DFT results

## Ba4B11O20F [Cmc21], on the r2SCAN structure
G0W0 from HSE06 results
calculated smallest direct gap: 8.44 eV

## BaV$_2$O$_8$Se [Pnma]
revPBE results
remark: it relaxed far from the starting structure
unit-cell parameter a: 13.675 Å
unit-cell parameter b: 5.444 Å
cell length c: 11.417 Å
observed: a = 13.929, b = 5.379, c = 8.985 Å (296 K, diffraction, on the paper's own axes)

## CoBaF$_4$ [Cmc2$_1$]
r2SCAN+U results
remark: in its own antiferromagnetic order
total magnetic moment per atom: 0.0 μ_B/atom

## delta-hafnium mononitride
r2SCAN meta-GGA results
bulk modulus B: 292 GPa
observed: bulk modulus = 260 GPa

## orthorhombic YF3 [Pnma]
r2SCAN meta-GGA results
unit-cell parameter a: 6.372 Å
unit-cell parameter b: 6.869 Å
cell length c: 4.384 Å
observed: a = 6.367, b = 6.858, c = 4.393 Å (orthorhombic beta-YF3 type, 293 K, Pnma setting, X-ray diffraction, on the paper's own axes)

## NaMnF3 [Pnma]
r2SCAN+D3 results
shear modulus of a randomly oriented polycrystal: 28.6 GPa
polycrystalline elastic modulus E: 75.4 GPa
Poisson's ratio of a randomly oriented polycrystal: 0.318
elastic constant C$_{11}$: 129 GPa
elastic constant C$_{12}$: 46.0 GPa
elastic constant C$_{13}$: 57.8 GPa

## MnSiO$_3$ (manganese metasilicate) [P2$_1$/c]
optB86b-vdW results
calculated smallest direct gap: 1.90 eV

## EuGa2Se4 [Fddd]
DFT (PBE) results
total magnetic moment per atom: 0.5 μ_B/atom